DFT results

Calculations on cubic CaSiO$_3$ perovskite with HSE06 yield a calculated band gap E$_g$ of 5.9 eV.

With HSE06+D3, we obtain for CBr$_3$F$_3$Ge [C2/m, monoclinic] (under an applied pressure of 4 GPa) (remark: doubtful) a m$_h$* (harmonic average over directions) of 1.480 m_e.

With HSE06, we obtain for Sc$_4$Mn$_4$PbSi$_3$ [I4mm, tetragonal] (FM ordering) a magnetization M of 1.3 μB/atom.

Calculations on BaGa2Se2Te2 [Cccm] with PET-OMAD-S (machine-learned potential) yield a bulk modulus of 25 GPa.

Calculations on ErTlS$_2$ [R$\bar{3}$m, rhombohedral] with r2SCAN yield a volume of 26 Å3/atom. Measurements on it find a volume of 25.43 Å³/atom (diffraction).

Calculations on Ti$_2$Rh$_4$Ni$_2$B [I4/mmm, tetragonal] (+2% [110] uniaxial strain) with r2SCAN yield an average DOS within approximately ±0.2 eV of the Fermi level of 0.646 states/eV per atom, a strain energy of 3.543 meV per atom and a stress along the uniaxial loading direction (positive for tension) of 4.526 GPa.

Calculations on C$_{16}$H$_{11}$N$_3$ [P$\bar{1}$, triclinic] (under an applied pressure of 1 GPa) with rVV10 yield a volume of 9 Å3/atom. In experiments on C16H11N3 (P-1) at ambient pressure, the volume is 9.89 Å³/atom (293 K, diffraction).

Calculations on Pd$_5$Ag [C2/m, monoclinic] ((001) in-plane biaxial strain of -1%) with r2SCAN yield a longest Pd–neighbour distance in the first coordination sphere of 2.807 Å and a strain component in the direction normal to (001) of 0.922 %.